According to PET-OMat-S (machine-learned potential), In2GaAs3 (indium gallium arsenide) in #156 (lattice parameters set to In2GaP3 values) (remark: without LO-TO splitting) has a top zone-centre optical mode of 272 cm-1.

At the PBE+D3(BJ) level, MoSSe in P-6m2 (-0.8% biaxial strain in the (0001) plane) (remark: without LO-TO splitting) shows a top zone-centre optical mode of 459 cm-1. Measurements on MoSSe (P3m1) find a highest zone-centre phonon of 442 cm⁻¹ (film, 1 layer, 10 K, Raman).

According to PET-OMAD-S (machine-learned potential), ZnLu2S4 in Fd-3m (remark: without LO-TO splitting) has a top zone-centre optical mode of 349 cm-1.

At the r2SCAN level, ordered InP0.25As0.75 in #215 (+0.8% strain applied along the [111] axis) (remark: without LO-TO splitting) shows a top zone-centre optical mode of 296 cm-1.

At the SevenNet-0 (machine-learned potential) level, zirconium(IV) silicate in #216 ((110) biaxial strain, ε = -1%) (remark: without LO-TO splitting) shows a top zone-centre optical mode of 1053 cm-1. As measured, unstrained ZrSiO4 (zircon, tetragonal, I41/amd) has a highest zone-centre phonon of 1008 cm⁻¹ (Raman spectroscopy).

According to MACE-MPA-0 (machine-learned potential), Ti2Si3C5 in P3m1 (remark: without LO-TO splitting) has a top zone-centre optical mode of 703 cm-1.

According to PBE, Li2InCl5 (lithium indium chloride) in #87 (remark: without LO-TO splitting) has a top zone-centre optical mode of 486 cm-1.

According to PBE, 2H-AgGaO2 in P63/mmc (-2.4% biaxial strain in the (0001) plane) (remark: without LO-TO splitting) has a top zone-centre optical mode of 665 cm-1. In experiments on unstrained AgGaO2 (3-layer polytype, R-3m), the highest zone-centre phonon is 674 cm⁻¹ (powder, Raman).

According to GFN1-xTB (tight binding), Ge3Si5 in Cmm2 (+0.8% uniaxial strain along [010]) (remark: without LO-TO splitting) has a top zone-centre optical mode of 435 cm-1.

According to PET-MAD-S 1.6 (machine-learned potential), Hg1 Mg2 S1 Te2 in #156 (remark: without LO-TO splitting) has a top zone-centre optical mode of 296 cm-1.

According to PET-OMat-S (machine-learned potential), ordered MgS0.8Se0.2 in #8 (remark: without LO-TO splitting) has a top zone-centre optical mode of 359 cm-1.

According to EAM (force field), Ta2Mo in Fmmm (remark: without LO-TO splitting) has a top zone-centre optical mode of 208 cm-1.